Calculated properties

HSEsol gives CrTaAs2 in P-3m1 a magnetic moment of 0.00 μB per atom.
Stillinger-Weber (force field) predicts that Cd2ZnS2Te in I-4m2 has an elastic constant C44 of 25.00 GPa, a Poisson's ratio (Hill average) of 0.327, a longitudinal speed of sound in a polycrystal of 4.293 km/s, a transverse speed of sound in a polycrystal of 2.176 km/s and an elastic Debye temperature of 246.4 K.
HSE06 predicts that 3C-silicon carbide has a calculated band gap of 2.36 eV. Experimentally, it has a band gap of 2.4 eV (3C, 300 K).
PET-OMat-S (machine-learned potential) predicts that SrMgScPt2 in I-4m2 has a lowest optical phonon at the zone centre (negative if imaginary) of 86.10 cm⁻¹.
r²SCAN predicts that Lu2Si2O7 in C2/m has a bulk modulus of 158 GPa.
r²SCAN gives BaCaIr2Ge6 in Amm2 (at 3 GPa) a calculated band gap of 0.00 eV.
PET-OMat-S (machine-learned potential) predicts that Mg2EuAs2 in P-3m1 (remark: without LO-TO splitting) has a highest zone-center phonon of 262 cm⁻¹.
PET-OMAD-S (machine-learned potential) gives NaLiTa2S4 in P-3m1 (-1.5% biaxial strain in the (0001) plane) an energy relative to the unstrained cell of 5.241 meV/atom and a mean in-plane stress, positive in tension of -3.485 GPa.
PBEsol predicts that RuNiCuAl3 in P4mm has an elastic constant C33 of 222.6 GPa, an elastic constant C44 of 110.7 GPa, a Drude plasma energy (mean over directions) of 5.289 eV, a Drude plasma energy (in the basal plane) of 5.551 eV, a Drude plasma energy (along c) of 4.721 eV and a resistivity times mean free path, ρλ (mean over directions) of 10.89 10⁻¹⁶ Ω m².
CHGNet 0.3.0 (machine-learned potential) gives Ba2CuAu in P63/mmc (-1.5% uniaxial strain along [1-100]) a lowest optical phonon at the zone centre (negative if imaginary) of 11.12 cm⁻¹.
PBEsol gives CsH2P in Cm a hole mass (harmonic mean over directions) of 0.567 m_e, a shear modulus (Hill average) of 9.14 GPa, a Young's modulus (Hill average) of 22.35 GPa, a Poisson's ratio (Hill average) of 0.223 and a longitudinal speed of sound in a polycrystal of 2.781 km/s.
PBEsol predicts that ReB2-type ruthenium diboride in P63/mmc has a lowest optical phonon at the zone centre (negative if imaginary) of 179.7 cm⁻¹.
HSE06 predicts that Zr2SeS in Imma has a formation energy of -1.48 eV per atom.
LDA predicts that Li2MgCdSb2 in P-4m2 has a volume of 23.3 Å³ per atom.
r²SCAN predicts that ScAl2BN4 in Pm has a formation energy of -1.28 eV per atom.
HLE16 predicts that LiTiRhPb in F-43m (at 5 GPa) has a birefringence (extraordinary less ordinary index) of 0.000.
DD-PBE0 gives RbScTe2 in R-3m a calculated smallest direct gap of 2.104 eV.
LAK predicts that BaSn2O3 in Imma has an electron effective mass of 0.30 electron masses.
PBEsol gives LaPd4Au in Cmmm a volume of 18.4 Å³ per atom.
PBEsol gives HgZn4Te5 in R3m a hole mass (harmonic mean over directions) of 0.150 m_e, a shear modulus (Hill average) of 21.26 GPa, a Young's modulus (Hill average) of 55.58 GPa, an elastic constant C11 of 79.85 GPa and an elastic constant C12 of 32.80 GPa.
HSEsol gives V2WMo in Fm-3m (at 6 GPa) a lowest optical phonon at the zone centre (negative if imaginary) of 199.5 cm⁻¹.
SevenNet-0 (machine-learned potential) gives Cd2Sc3InO8 in R-3m (-1.2% biaxial strain in the (0001) plane) an energy relative to the unstrained cell of 2.725 meV/atom and a mean in-plane stress, positive in tension of -2.690 GPa.
HSE06 gives In5P2As3 in I-4m2 a calculated band gap of 0.74 eV. When In5P2As3 (alloy, F-43m) is measured, the band gap is 0.79 eV (film, 77 K, photoluminescence).
PBEsol gives PbSn2ZnS4 in Cm (-3% biaxial strain in the (100) plane) (remark: doubtful) a static dielectric constant of 35.5.